We ran GGA-PBEsol on SrMg₃PbN₄ (Cm) (+1.5% uniaxial strain along [001]) and found that its computed band gap Eg is 0.4 eV.
When TaMnPd6 (P4/mmm) is calculated with GGA-PBEsol, the crystallographic density Dx is 12.39 g/cm3, the mean nearest-neighbor separation is 2.735 Å, the a-axis lattice constant is 5.501 Å, the lattice parameter c is 3.872 Å and the Pd-site bond length averaged over the 12 nearest neighbours is 2.746 Å.
When Zr₂I₄BrCl (Pm) is calculated with r2SCAN+D3(BJ), the V/N is 36 A^3/atom.
When Ba₂MgZnN (P4/mmm) is calculated with SCAN+rVV10, the average DOS within approximately ±0.2 eV of the Fermi level is 0.630 states/eV per atom.
When MgZn2InGaO6 (Pm) (+1.5% biaxial strain in the (001) plane) is calculated with mBJ, the hole effective mass mh* harmonically averaged over directions is 1.452 m₀.
When TiNbMoCo (Imm2) is calculated with HSE, the computed band gap Eg is 0.0 eV.
When La₂AlLuO₆ (Pm) (+2% uniaxial strain along [001]) is calculated with GGA-PBEsol, the strain energy is 0.056 meV atom⁻¹ and the uniaxial stress (+ tensile, − compressive) is 0.233 GPa.
We ran GGA-PBEsol on LiAlTiSe₄ (I-4) and found that its C13 is 20.22 GPa, its C33 is 36.72 GPa, its C44 is 13.78 GPa, its median energy of optical excitations is 3.869 eV, its isotropic Poisson ratio (VRH) is 0.297 and its isotropic aggregate VP is 3.047 km/s.
When C₃H₅N₉ (P-1) (at 1.5 GPa) is calculated with HSE06+D3, the a-axis lattice constant is 4.825 Å, the unit cell dimension b is 5.784 Å, the lattice parameter c is 11.60 Å, the crystallographic density Dx is 1.809 g/cm3, the mean nearest-neighbor separation is 1.186 Å and the minimum distance from H to its nearest neighbors is 1.016 Å.
When C14H14Cl2HgN2O (P-1) is measured, the volume is 11.55 Å³/atom (293 K, diffraction). When C14H14Cl2HgN2O (P-1) is calculated with r2SCAN+D3(BJ), the V/N is 11 A^3/atom.
We ran HSE on AgCu2Bi4 (R-3m) and found that its V/N is 25 A^3/atom.
When In5Ga3Sb8 (C2/m) is calculated with SevenNet-0 (machine-learned potential) (remark: without LO-TO splitting), the top zone-centre optical mode is 111 1/cm.
When C₂H₆N₄Se₂ (P2₁/c) (at 4.5 GPa) is calculated with r2SCAN+D3(BJ) (remark: doubtful), the hole effective mass mh* harmonically averaged over directions is 1.751 m₀.
We ran DFT-LDA on Ti₂CN (C2/m) (remark: doubtful: it includes the strain energy of another functional's geometry) and found that its formation energy is -1.7 eV atom⁻¹.
When C₂H₃P (Cmc2₁) is calculated with HSE06+D3 (remark: doubtful: two programs disagree under rVV10), the a-axis lattice constant is 6.539 Å.
We ran MACE-MPA-0 (machine-learned potential) on In₂ZnN (Cmcm) (-1.5% uniaxial strain along [100]) and found that its strain energy is 0.595 meV atom⁻¹ and its uniaxial stress (+ tensile, − compressive) is -0.730 GPa.
When cubic perovskite KMnCl₃ (-3% biaxial strain in the (111) plane, other dimensions held) is calculated with HSE (remark: doubtful), the hole effective mass mh* harmonically averaged over directions is 0.983 m₀.
When Cd₅Zn₂S₆Se (R3m) (-2% uniaxial strain along [0001]) is calculated with r²SCAN, the V/N is 24 A^3/atom.
We ran GGA-PBEsol on Au₃AgIn₄ (R3) and found that its V/N is 21 A^3/atom.
We ran r2SCAN+rVV10 on BaLi4As2 (R-3m) and found that its electron band mass is 0.43 m₀.
When Cu₃SbSe₄ (Pmm2) is calculated with PET-OMat-S (machine-learned potential), the relative energy E_rel (reference: I-42m ordering) is 52.88 meV atom⁻¹.
When PdTiNi₂Ge₂ (P-6m2) is calculated with rVV10, the formation energy is -0.2 eV atom⁻¹.
When CoPt₄Zn (P4/mmm) is calculated with vdW-DF2, the magnetic moment per atom is 0.4 Bohr magnetons per atom.
When Mn₂Co₃Si (Cmmm) (-3% biaxial strain in the (001) plane) is calculated with SevenNet-0 (machine-learned potential), the strain energy is 4.321 meV atom⁻¹ and the avg. in-plane stress (+ = tension) is -1.343 GPa.